Simulation summary

| Compound | Space group | Case | experiment | Functional | Remark | Result |
|---|---|---|---|---|---|---|
| Sn$_7$Sb | I-42m | at the lattice parameters of Sn$_7$Ge | - | PET-OMAD-S (machine-learned potential) | - | min. optical phonon freq. at Γ (imag. as negative) 32.44 cm-1 |
| Be2SSe | P-4m2 | at 1.5 GPa | - | PBEsol | without LO-TO splitting | maximum zone-center phonon frequency (no LO-TO splitting) 644 cm-1 |
| Pd5Ni | P4/mmm | - | - | PBEsol | - | min. optical phonon freq. at Γ (imag. as negative) 77.85 cm-1 |
| ordered W$_{0.5}$Mo$_{1.5}$Nb | Cmmm | - | - | r2SCAN | - | density 11.12 g/cm³; average nearest-neighbor distance 2.743 Å; cell parameter a 3.195 Å; b-axis lattice constant 4.539 Å; lattice constant c 13.54 Å; avg. NN distance at the W site (8 neighbors) 2.743 Å |
| half-Heusler NbFeBi | - | - | - | r2SCAN | - | min. optical phonon freq. at Γ (imag. as negative) 179.9 cm-1; κ$_l$,avg (300 K) 20.90 W/mK; Tr(κ$_L$)/3 at room temperature with zero isotopic mass variance 20.93 W/mK |
| Cu$_3$Rh$_4$Ge$_2$ | P-3m1 | - | - | PBEsol | - | average DOS within approximately ±0.2 eV of the Fermi level 0.702 states/eV per atom; Hill-averaged shear modulus G$_H$ 72.99 GPa; Hill Young's modulus E$_H$ 196.8 GPa; C11 347.2 GPa; C12 177.4 GPa; C13 147.0 GPa |
| TiVGe | I4/mmm | - | - | HSEsol | - | min. optical phonon freq. at Γ (imag. as negative) 141.9 cm-1 |
| Ca2ZnO3 | Immm | - | - | BEEF-vdW | - | formation energy from the elements -2.39 eV atom⁻¹ |
| SrMgCuSi2 | I-4m2 | on the lattice of SrMgAuSi2 | - | SG4 | - | average DOS within approximately ±0.2 eV of the Fermi level 0.237 states/eV per atom |
| LiCaYF6 | P3 | - | - | mBEEF | doubtful: the cell isn't fully relaxed | average volume per atom 11.7 Å³ per atom |
| InAl2P2Sb | I-4m2 | at 2 GPa | - | BEEF-vdW | - | average volume per atom 25.0 Å³ per atom |
| SrPd | R-3m | - | - | HSE06 | - | min. optical phonon freq. at Γ (imag. as negative) 66.61 cm-1 |
| lithium arsenide (Li$_3$As) | Fm-3m | - | - | PET-OMAD-S (machine-learned potential) | - | min. optical phonon freq. at Γ (imag. as negative) 185.7 cm-1 |
| omega-Nb | P6/mmm | - | Nb (Im-3m): volume = 18.07 Å³/atom (diffraction) | GFN1-xTB (tight binding) | - | average volume per atom 19.8 Å³ per atom |
| Pb$_2$CaS$_3$ | P-3m1 | - | - | LDA | - | C13 49.83 GPa; C33 101.4 GPa; C44 54.95 GPa; polycrystalline Poisson's ratio ν (Hill average) 0.260; longitudinal sound velocity v$_l$ (polycrystalline) 4.263 km/s; shear sound speed (polycrystalline) 2.427 km/s |
| Ca$_2$Zn$_3$Si | R-3m | - | - | HSE06 | - | average DOS within approximately ±0.2 eV of the Fermi level 0.381 states/eV per atom |
| K$_2$CdThTe$_2$S$_2$ | P2/m | - | - | r2SCAN+D4 | - | harmonic average of the effective mass of holes over crystal directions 0.458 m_e |
| Mg2LaAgF8 | I4/mmm | - | - | RS-DDH | - | calculated direct gap E$_g$,dir 7.402 eV |
| BaCd$_2$AgGe | I4mm | - | - | PET-MAD-S 1.6 (machine-learned potential) | - | C44 28.47 GPa; polycrystalline Poisson's ratio ν (Hill average) 0.290; longitudinal sound velocity v$_l$ (polycrystalline) 3.361 km/s; shear sound speed (polycrystalline) 1.828 km/s; Debye temperature (elastic) 207.1 K |
| ordered Mg$_{0.2}$Hg$_{0.8}$S$_{0.2}$Te$_{0.8}$ | Imm2 | uniaxial [001] strain of -2% | - | N12 | without LO-TO splitting | maximum zone-center phonon frequency (no LO-TO splitting) 292 cm-1 |
| FeAu$_3$ | I4/mmm | - | - | r2SCAN | - | formation energy from the elements 0.08 eV atom⁻¹ |
| NaSnAs | P6$_3$mc | - | - | PBEsol+D3 | - | average volume per atom 26.1 Å³ per atom |
| ordered FrCs$_{1.5}$Na$_{0.5}$H$_3$ | Cm | - | - | PBEsol | doubtful | harmonic average of the effective mass of holes over crystal directions 0.874 m_e |
| WCu$_4$ | I4/m | - | - | r2SCAN | - | average volume per atom 12.4 Å³ per atom |